Calculated properties

According to r2SCAN+U, monoclinic copper metavanadate [P21/c] has a mean atomic volume of 12.6 Å³/atom.

According to r2SCAN meta-GGA, orthorhombic CuTiSi [Pnma] has a rigidity modulus of 84 GPa and a modulus of elasticity of 215 GPa.

At the r2SCAN+rVV10 level, tetragonal double perovskite Sr2CdWO6 [I4/m] shows a ρ of 6.99 g/cc, a decomposition energy (negative if stable) of 17 meV per atom and a cohesive energy per atom of 5.74 eV atom⁻¹.

According to r2SCAN+U+rVV10, monoclinic Mn2CuCl6 [C2/m] has a ρ of 3.44 g/cc, a decomposition energy (negative if stable) of 56 meV per atom and a total density of states (TDOS) at E_F of 0.08 per eV per atom.

At the a learned potential, on a structure that the potential relaxed and DFT didn't level, Rb2Li7BO6 [Amm2] shows a V_MLIP (MLIP-relaxed geometry, not DFT-relaxed) of 11.18 Å³/atom, a MLIP formation energy (MLIP-relaxed structure, no DFT relaxation) of -2.096 eV atom⁻¹ and an energy relative to competing phases from a machine-learning potential, on a geometry optimized with the potential but not with DFT of 80 meV per atom.

At the HSE06+D3 level, tetradymite-type Bi2TeSe2 shows a calculated smallest valence-to-conduction band separation at the same k-point of 1.04 eV and a ρ of 8.07 g/cc. In experiments on it, the density is 7.94 g/cm³ (skippenite, calculated from X-ray cell). In experiments on Bi2TeSe2 (alloy, R-3m), the band gap is 0.25 eV (ARPES at 10-80 K).

At the r2SCAN+U level, rhombohedral Mn5K2F12 [R-3] shows a ρ of 3.76 g/cc and a decomposition energy (negative if stable) of 44 meV per atom.

At the r2SCAN+rVV10 level, LiMgPdSn-type AlCrVHf shows a net magnetization of 0.00 μB per atom.

According to r2SCAN+rVV10, orthorhombic Cu2Tl2SiTe4 [Ibam] has a net magnetization of 0.00 μB per atom.

According to r2SCAN meta-GGA, tetragonal uranium dibismuthide [P4/nmm] has a mean atomic volume of 31.0 Å³/atom. In experiments on it, the volume is 29.33 Å³/atom (diffraction).

According to r2SCAN+U, triclinic V2FeNiLiO8 [P1] has a formation enthalpy of -2.09 eV atom⁻¹.

According to r2SCAN meta-GGA, FeCr5S8 [P2/m] has a ρ of 4.01 g/cc, a decomposition energy (negative if stable) of 17 meV per atom, a cohesive energy per atom of 4.23 eV atom⁻¹ and a total density of states (TDOS) at E_F of 0.24 per eV per atom.

At the r2SCAN meta-GGA level, Mg2MnPt3 [P4/mmm] shows a rigidity modulus of 71 GPa and a modulus of elasticity of 184 GPa.

At the HSE06 hybrid DFT level, monoclinic Al2SrSe2S2 [C2] shows a calculated smallest valence-to-conduction band separation at the same k-point of 4.49 eV and a ρ of 3.40 g/cc.

At the r2SCAN meta-GGA level, hexagonal Al3Zr3C5 [P-6m2] shows a formation enthalpy of -0.66 eV atom⁻¹.

At the r2SCAN+rVV10 level, tetragonal Rh3VRb2As4 [P42/mcm] shows a mean atomic volume of 22.6 Å³/atom.